{"formula": "Zn2NbZr3", "sg": "P4/mmm, tetragonal", "xc": "DFT (PBEsol)", "remark": "without LO-TO splitting", "highest phonon wavenumber at q = 0 (without LO–TO splitting) [cm-1]": 205}
{"formula": "Cs2CoS2F", "sg": "P-3m1", "case": "+2.25% uniaxial strain along [0001]", "xc": "DFT (PBEsol)", "strain energy [meV atom⁻¹]": 2.946, "uniaxial normal stress (compression negative) [GPa]": 1.996}
{"formula": "Ti2SiC", "sg": "P4/mmm, tetragonal", "xc": "r2SCAN meta-GGA", "remark": "doubtful", "min. optical phonon freq. at Γ (imag. as negative) [cm-1]": -73.13}
{"formula": "zinc-blende gallium(III) nitride", "sg": "F-43m, cubic", "xc": "GFN1-xTB (tight binding)", "remark": "without LO-TO splitting", "highest phonon wavenumber at q = 0 (without LO–TO splitting) [cm-1]": 409, "experimental value": "highest zone-centre phonon 552 cm⁻¹"}
{"formula": "Ga2In2AsSbP2", "sg": "Pm, monoclinic", "case": "at 2 GPa", "xc": "r2SCAN+SOC", "volume per atom [Å^3/atom]": 25}
{"formula": "InSc2Zn", "sg": "Pmmm, orthorhombic", "xc": "MACE-MPA-0 (machine-learned potential)", "formation energy [eV atom⁻¹]": -0.4}
{"formula": "ThCs2Cl4IBr", "sg": "Cm, monoclinic", "xc": "r2SCAN+rVV10+SOC", "formation energy [eV atom⁻¹]": -2.4}
{"formula": "HfMo2VC4", "sg": "I4/mmm", "xc": "HSE06 hybrid DFT", "remark": "doubtful: it includes the strain energy of another functional's geometry", "formation energy [eV atom⁻¹]": -0.2}
{"formula": "GaAl2P2N", "sg": "Imm2", "xc": "DFT (PBEsol)", "speed of sound (longitudinal, polycrystalline) [km s⁻¹]": 7.406, "S-wave velocity of the polycrystalline material [km s⁻¹]": 4.095, "θ_D from the mean sound velocity [K]": 531.3}
{"formula": "AlTl4AgSe8", "sg": "P-42m, tetragonal", "xc": "r2SCAN+SOC", "calculated lowest direct band-gap energy E_dir [eV]": 0.147}
{"formula": "NaKH4N2", "sg": "Pm, monoclinic", "xc": "DFT (PBEsol)", "electron effective mass m* [m_e]": 0.42}
{"formula": "PtRh2YB", "sg": "P4/mmm, tetragonal", "xc": "DFT (PBEsol)", "density of states N(E) averaged over approximately E_F ± 0.2 eV [states/eV per atom]": 0.057, "G_H [GPa]": 84.93, "VRH Young's modulus [GPa]": 223.6, "elastic modulus C11 [GPa]": 344.4, "elastic modulus C12 [GPa]": 137.8, "elastic modulus C13 [GPa]": 118.8}
{"formula": "MgAg2SbS4", "sg": "I-42m", "xc": "PET-OMat-S (machine-learned potential)", "min. optical phonon freq. at Γ (imag. as negative) [cm-1]": 36.60}
{"formula": "CaAl2La", "sg": "Fm-3m", "xc": "PET-OMAD-S (machine-learned potential)", "min. optical phonon freq. at Γ (imag. as negative) [cm-1]": 159.4}
{"formula": "Be3Hg2S3Te2", "sg": "R3m, rhombohedral", "xc": "MACE-MPA-0 (machine-learned potential)", "volume per atom [Å^3/atom]": 22}
{"formula": "ZnMgO2", "sg": "R3m, rhombohedral", "xc": "ωB97X", "calculated band gap [eV]": 8.4, "experimental value": "ZnMgO2 (alloy, P63mc): band gap 4.5 eV (film)"}
{"formula": "Zn4SeTe3", "sg": "Cmmm, orthorhombic", "xc": "PET-OMat-S (machine-learned potential)", "volume per atom [Å^3/atom]": 23}
{"formula": "AlHf2", "sg": "Amm2, orthorhombic", "xc": "DFT (PBEsol)", "volume per atom [Å^3/atom]": 20}
{"formula": "Ti3Nb3Ge2Si", "sg": "P-62m, hexagonal", "xc": "HSE06 hybrid DFT", "formation energy [eV atom⁻¹]": -0.7}
{"formula": "CuPdLa2Ge2", "sg": "P-6m2, hexagonal", "case": "+1.6% [1-100] uniaxial strain", "xc": "r2SCAN meta-GGA", "average transverse strain [%]": -0.528}
{"formula": "LiO (dilithium peroxide)", "sg": "C2/m, monoclinic", "xc": "G0W0+BSE", "exciton binding energy (lowest direct state) [eV]": 3.365, "energy of the lowest optically active exciton [eV]": 5.643, "real part of the complex refractive index at 589 nm with excitonic effects": 1.611}
{"formula": "CuAl3", "sg": "Pm-3n", "xc": "DFT-LDA", "remark": "without LO-TO splitting", "highest phonon wavenumber at q = 0 (without LO–TO splitting) [cm-1]": 529}
{"formula": "Ru2ZrSi", "sg": "Fm-3m, cubic", "xc": "PBEsol+DMFT", "max. long-lived d moment (PM state) [μ_B]": 0.000, "maximum instantaneous local moment of a d shell [μ_B]": 1.435}
{"formula": "D022 tantalum trialuminide", "case": "(100)-plane biaxial strain: -1.5%", "xc": "DFT (PBEsol)", "remark": "without LO-TO splitting", "highest phonon wavenumber at q = 0 (without LO–TO splitting) [cm-1]": 369}
{"formula": "Fe3Ge", "sg": "Fm-3m, cubic", "xc": "r2SCAN+rVV10", "volume per atom [Å^3/atom]": 12, "experimental value": "Fe3Ge (P63/mmc): volume 12.21 Å³/atom (diffraction)"}
{"formula": "PtZrSSe3", "sg": "P3m1, trigonal", "case": "ε_biax = +2.25% in the (0001) plane, all other strains zero", "xc": "r2SCAN+D3(BJ)", "strain energy [meV atom⁻¹]": 12.58, "mean in-plane stress (negative in compression) [GPa]": 3.751}
{"formula": "AuCuTlRbI4", "sg": "C2, monoclinic", "case": "-1% [100] uniaxial strain", "xc": "r2SCAN meta-GGA", "calculated band gap [eV]": 2.6}
{"formula": "ZnMg3Cd2Se6", "sg": "P1, triclinic", "xc": "r2SCAN meta-GGA", "remark": "without LO-TO splitting", "highest phonon wavenumber at q = 0 (without LO–TO splitting) [cm-1]": 295}
{"formula": "VGeS4", "sg": "I41md", "xc": "r2SCAN+D3(BJ)", "remark": "doubtful: the cell and its end members may not have kept one structure", "ΔE_mix vs. P42/mnm VS2 and P42/mnm GeS2 [meV atom⁻¹]": -7.804}
{"formula": "Pb4GeS4Se", "sg": "R3m", "xc": "HSE06 hybrid DFT", "calculated band gap [eV]": 0.8}
{"formula": "WO3 (tungstic oxide)", "sg": "Pm-3m, cubic", "case": "sheared by +4.5% between the [001] and [110] axes", "xc": "HSE06 hybrid DFT", "calculated lowest direct band-gap energy E_dir [eV]": 2.704, "strain energy [meV atom⁻¹]": 6.709, "shear component of the stress tensor [GPa]": 3.536, "experimental value": "unstrained WO3 (P21/c): smallest direct gap 3.5 eV (direct optical gap, photoelectrochemical)"}
{"formula": "Cu3Au-type Pt3Hf", "case": "(001)-plane biaxial strain: -2.25%", "xc": "DFT (PBEsol)", "remark": "without LO-TO splitting", "highest phonon wavenumber at q = 0 (without LO–TO splitting) [cm-1]": 184}